crystal, space group, case, observed, method, remark, result
Cd₂Sn₂C₃, R3m, -, -, DFT (PBEsol), -, calculated band gap 0.00 eV
CoNiCu, I4mm, uniaxially strained by -1% along [110], -, DFT (PBEsol), -, mean transverse strain 0.387 %
HfGeSi₂O₈, Imm2, -, -, DFT (PBEsol), -, hole mass (harmonic mean over directions) 1.554 m_e
YTi₂S₄I, P4/mmm, -, -, SevenNet-l3i5 (machine-learned potential), -, volume 26.6 Å³/atom
ordered Ta₀.₇₅Nb₀.₂₅Ru, I4/mmm, under 16 GPa pressure, -, r2SCAN meta-GGA, -, density of states within about 0.2 eV of the Fermi level 0.774 states/eV per atom
Hf₃N₂, R3m, under biaxial strain of -1.6% in the (101̄0) plane, -, CHGNet 0.3.0 (machine-learned potential), -, "energy relative to the unstrained cell 4.478 meV/atom; mean in-plane stress, positive in tension -3.277 GPa"
PbSnSeTe, P4/mmm, +1% uniaxial strain along [110], -, DFT (PBE), -, volume 32.5 Å³/atom
KCuMoN2, P-4m2, -, -, WC, -, density of states within about 0.2 eV of the Fermi level 0.565 states/eV per atom
CuNiO4, -, sheet, -, r2SCAN meta-GGA, -, calculated band gap 0.00 eV
PbGe3, P-4m2, on the lattice of SnGe3, -, WC, doubtful, density of states within about 0.2 eV of the Fermi level 0.089 states/eV per atom
chromium germanium telluride, -, "freestanding sheet, +1.2% equibiaxial in-plane strain", -, DFT (PBEsol), -, "largest spin moment on one atom 3.007 μB; energy relative to the unstrained cell 2.532 meV/atom; mean in-plane stress, positive in tension 0.880 N/m"
ThSbTe, P4/nmm, -, -, r2SCAN meta-GGA, -, volume 30.3 Å³/atom
ordered Ta₀.₂₅Nb₀.₇₅O₂, Cmmm, under biaxial strain of +1% in the (001) plane, -, DFT (PBEsol), -, lattice constant a 7.021 Å; lattice constant b 7.031 Å; lattice constant c 5.728 Å; density 6.902 g/cm³; mean distance to the nearest neighbour 2.024 Å; shortest distance from O to its first shell of neighbours 2.014 Å
ordered In₀.₁₂₅Ga₀.₆₂₅Al₀.₂₅Se, P3m1, -, -, PET-OMAD-S+D3(BJ) (machine-learned potential), -, volume 23.5 Å³/atom
ZrRuN₂, R3̄m, -, -, DFT (PBE), -, lowest optical phonon at the zone centre (negative if imaginary) 102.4 cm⁻¹
Zr₃Se₄Te₂, -, freestanding sheet, -, PET-MAD-S 1.6 (machine-learned potential), doubtful: it includes the strain energy of another functional's geometry, formation energy -1.40 eV/atom
Ni₃In₂Bi₂, C2/m, "(100) plane strained biaxially by +4.5%, remaining dimensions unchanged", -, DFT (PBEsol), -, "density of states within about 0.2 eV of the Fermi level 0.565 states/eV per atom; energy relative to the unstrained cell 41.78 meV/atom; mean in-plane stress, positive in tension 7.114 GPa"
NbWS₂Te₂, -, "freestanding sheet, -1% equibiaxial in-plane strain", -, r2SCAN meta-GGA, -, calculated band gap 0.00 eV
cesium hexafluorobromate, R3̄, uniaxially strained by -0.75% along [0001], -, DFT (PBEsol), -, lowest optical phonon at the zone centre (negative if imaginary) 39.07 cm⁻¹; mean electronic relative permittivity 2.403; long-wavelength refractive index (mean over directions) 1.550; birefringence (extraordinary less ordinary index) 0.025
CSiO4, P-6m2, -, -, DFT (PBE), doubtful, hole mass (harmonic mean over directions) 1.921 m_e
LuNi₂Si₂, I4/mmm, under biaxial strain of -3% in the (001) plane, -, DFT (PBEsol), -, "density of states within about 0.2 eV of the Fermi level 0.723 states/eV per atom; energy relative to the unstrained cell 16.52 meV/atom; mean in-plane stress, positive in tension -6.294 GPa"
SrAl₂SnO₆, R32, -, -, DFT (PBE), -, formation energy -2.43 eV/atom
C15 NbCo₂, Fd3̄m, under biaxial strain of -2.25% in the (110) plane, unstrained NbCo2 (Fd-3m): volume = 12.95 Å³/atom (diffraction), PET-MAD-S 1.6 (machine-learned potential), -, volume 12.0 Å³/atom
Sn₃N₂P₂, P2₁/m, -, -, DFT (PBEsol), -, calculated band gap 0.00 eV